Computed values

When CuLi2Pb (F-43m, No. 216) is calculated with DFT (PBEsol) (remark: without LO-TO splitting), the highest phonon wavenumber at q = 0 (without LO–TO splitting) is 360 cm^-1. In the lab, ZrB2 (P6/mmm) shows a volume of 10.18 Å³/atom (diffraction). We ran DFT (PBE) on AlB2-type zirconium diboride (P6/mmm, No. 191) and found that its volume is 10.3 Å^3/atom. We ran DFT (PBEsol) on wurtzite GeSi (P63mc, No. 186) (-2.4% biaxial (0001) strain at constant perpendicular cell length) (remark: doubtful: the gap is so narrow that the bands may be inverted) and found that its average electron effective mass is 0.25 m_e. When AlIn2N3 (P-3m1, No. 164) is calculated with DFT (PBEsol), the K_0 is 202 GPa. When B1 titanium carbide (under +2.25% shear between [110] and [001]) is calculated with MEAM (force field) (remark: without LO-TO splitting), the highest phonon wavenumber at q = 0 (without LO–TO splitting) is 697 cm^-1. When FI3K4 (Pm-3m, No. 221) is calculated with PET-OMAD-S (machine-learned potential), the volume is 39.0 Å^3/atom. We ran DFT (PBE) on tantalum (Im-3m, No. 229) and found that its electronic DOS in a window of about ±0.4 eV centered on the Fermi energy is 1.273 states/eV per atom. When B2 cobalt aluminide (Pm-3m, No. 221) is calculated with RPBE, the electronic DOS in a window of about ±0.2 eV centered on the Fermi energy is 0.446 states/eV per atom, the ⟨v_F⟩ is 2.762 10⁵ m/s, the direction-averaged ω_p is 3.893 eV and the direction-averaged ρλ is 17.47 10⁻¹⁶ Ω m². We ran DFT (PBE) on osmium (P63/mmc, No. 194) (under 1.5 GPa) and found that its electronic DOS in a window of about ±0.2 eV centered on the Fermi energy is 0.598 states/eV per atom, its ⟨v_F⟩ is 7.717 10⁵ m/s, its direction-averaged ω_p is 8.384 eV, its in-plane Drude plasma frequency is 7.901 eV, its unscreened plasma frequency along c is 9.277 eV and its direction-averaged ρλ is 5.575 10⁻¹⁶ Ω m². We ran DFT (PBEsol) on HfMoN4Ti2 (P4mm, No. 99) and found that its elastic stiffness constant C33 is 627.2 GPa, its elastic stiffness constant C44 is 86.06 GPa, its Poisson's ratio ν_H in the Hill approximation is 0.294, its longitudinal wave speed c_L in a polycrystal is 7.453 km s⁻¹, its transverse sound velocity v_t of the polycrystalline aggregate is 4.024 km s⁻¹ and its θ_D^el is 620.0 K. We ran r2SCAN+D3(BJ) on Al3AsN2 (P3m1, No. 156) (at the lattice parameters of Al3N2P) and found that its ρ_0 × λ (∥ c) is 33.08 10⁻¹⁶ Ω m². We ran GFN1-xTB (tight binding) on zinc-blende aluminum phosphide (+2% [111] uniaxial strain) and found that its E(ε) − E(0) is 3.084 meV/atom and its σ_uniaxial (tensile > 0) is 2.290 GPa.